Computed values

[DFT (PBE)] FeNiSbI (#156) (remark: doubtful: it includes the strain energy of another functional's geometry): E_f = 0.35 eV/atom
[r2SCAN meta-GGA] Sr2HfPbO6 (#123): volume = 14.5 Å³ per atom
[SevenNet-0 (machine-learned potential)] PtPdNi2 (#139): volume = 13.3 Å³ per atom
[rev-vdW-DF2] α-magnesium dichloride (#166) (remark: without LO-TO splitting): ω_max(Γ) = 343 cm^-1
[DFT (PBEsol)] HfCo2 (#227): volume = 12.9 Å³ per atom [observed: volume = 13.68 Å³/atom (diffraction)]
[AM05] WC-type tungsten mononitride: volume = 10.1 Å³ per atom [observed: volume = 10.23 Å³/atom (diffraction)]
[GLLB-SC] magnesium zirconium trioxide (MgZrO3) (#8), biaxially strained by -3.6% in the (001) plane, cell otherwise fixed (remark: doubtful): electron effective mass = 1.62 m0
[MACE-MPA-0 (machine-learned potential)] HfWO4 (#14): volume = 12.6 Å³ per atom
[r2SCAN+D3(BJ)] NbMo3S8 (#25): density = 4.851 g cm⁻³, average nearest-neighbor distance ⟨dNN⟩ = 2.410 angstrom, lattice parameter a = 3.214 angstrom, unit-cell parameter b = 12.18 angstrom, lattice parameter c = 5.572 angstrom, mean distance between the niobium site and the 6 closest atoms = 2.441 angstrom
[PET-OMat-S+D3(BJ) (machine-learned potential)] NaNdS2 (R-3m), +0.5% biaxial strain in the (0001) plane: softest optical mode frequency at q = 0 (negative if unstable) = 120.8 cm^-1
[PW91] ordered Si0.5Ge0.5 (#194) (remark: doubtful: it includes the strain energy of another functional's geometry): E − E(Pmma) = 381.3 meV atom⁻¹
[rVV10] WMoTe4 (Pmma), -0.5% uniaxial strain along [001]: calculated band-gap energy = 0.75 eV
[Vashishta (force field)] zinc-blende indium(III) phosphide, biaxially strained by +1% in the (001) plane, cell otherwise fixed: strain energy per atom = 2.439 meV atom⁻¹, mean in-plane normal stress in the tension-positive convention = 1.508 GPa
[DFT (PBEsol)] TlPbBr3 (#221): softest optical mode frequency at q = 0 (negative if unstable) = -48.26 cm^-1, optical birefringence (extraordinary minus ordinary) = 0.000
[DFT (PBEsol)] tetragonal BaNi2As2: DOS near EF (about ±0.2 eV) = 0.775 states/eV per atom
[r2SCAN meta-GGA] HfCd2 (#227): bulk modulus B = 103 GPa
[DFT (PBEsol)] hcp Rh (P63/mmc): volume = 13.5 Å³ per atom [observed: Rh (Fm-3m): volume = 13.75 Å³/atom (diffraction)]
[optB88-vdW] wurtzite SnC (P63mc), +0.75% biaxial strain in the (0001) plane: electron effective mass = 0.05 m0
[rev-vdW-DF2] carbon (C) (#166), (0001) plane strained biaxially by -1% (remark: without LO-TO splitting): ω_max(Γ) = 1621 cm^-1 [observed: unstrained C (diamond, Fd-3m): highest zone-centre phonon = 1333 cm⁻¹ (single crystal, confocal micro-Raman)]
[r2SCAN meta-GGA] 2H-tungsten(IV) selenide, [1-100], [0001] shear strain component = +4.5%: hole effective mass (harmonic mean over directions) = 0.772 m0 [observed: WSe2 (single layer, P63/mmc): hole mass = 0.54 m_e (monolayer, film, ARPES)]
[SevenNet-0 (machine-learned potential)] Mn2AuZn (#123): volume = 15.8 Å³ per atom
[DFT (PBE)] Ni4GeSi3 (Pm): lattice parameter a = 5.257 angstrom, unit-cell parameter b = 3.364 angstrom, lattice parameter c = 5.702 angstrom, density = 6.450 g cm⁻³, average nearest-neighbor distance ⟨dNN⟩ = 2.304 angstrom, conventional-cell β = 90.06 °
[DFT (PBE)] Cd5MgS5Se (#156), under an applied pressure of 0.5 GPa: hole effective mass (harmonic mean over directions) = 0.442 m0
[r2SCAN meta-GGA] ZrPtSi (#62): volume = 16.4 Å³ per atom [observed: volume = 16.17 Å³/atom (295 K, diffraction)]